Relaxed structures from a DFT study of P on Ge's site in GeSi (F-43m)

They can include metastable forms and reference structures, such as a clean host or a free molecule. Learned potentials proposed many of the starting structures, and made any amorphous part.

A periodic cell (Ge26PSi27, charge -1), relaxed in DD-RSH-CAM:
54
Lattice="-8.3202 0 8.3202 0 8.3202 8.3202 -8.3202 8.3202 0" pbc="T T T"
Ge -0.031 2.735 2.751
Ge -2.782 5.531 2.765
Ge -5.561 8.282 2.755
Si -4.167 4.159 4.15
Si -6.957 6.93 4.152
Si -9.736 9.708 4.152
Ge -2.777 2.769 5.537
Ge -5.558 5.531 5.533
Ge -8.341 8.31 5.535
Ge -5.562 11.077 5.546
Ge -2.766 8.281 5.555
Si -6.944 4.165 6.924
Si -9.725 6.927 6.917
Si -4.177 6.928 6.933
Si -12.483 9.712 6.903
Si -6.947 9.699 6.929
Si -9.717 12.495 6.925
Ge -5.574 2.729 8.29
Ge -8.33 5.538 8.312
Ge -11.106 8.311 8.299
Ge -5.554 8.311 8.326
Ge -8.326 11.091 8.314
Ge -2.773 11.05 8.339
Ge -11.09 13.874 8.326
P -8.321 16.568 8.312
Si -9.718 4.164 9.697
Si -12.481 6.927 9.685
Si -6.937 6.928 9.708
Si -15.309 9.657 9.658
Si -9.713 9.7 9.693
Si -4.175 9.711 9.721
Si -12.49 12.472 9.698
Si -6.939 12.499 9.698
Si -9.744 15.355 9.716
Ge -8.318 8.313 11.092
Ge -2.817 8.306 11.116
Ge -11.097 11.074 11.082
Ge -5.559 11.091 11.083
Ge -13.87 13.845 11.093
Ge -8.347 13.871 11.066
Si -9.707 6.926 12.468
Si -12.487 9.708 12.478
Si -6.919 9.713 12.468
Si -15.262 12.474 12.474
Si -9.719 12.476 12.475
Si -12.489 15.249 12.474
Ge -5.526 8.308 13.829
Ge -8.305 11.049 13.87
Ge -11.112 13.843 13.853
Ge -16.633 13.874 13.875
Si -12.487 12.474 15.247
Si -15.238 15.349 15.223
Si -9.669 9.66 15.3
Ge -13.89 13.872 16.618
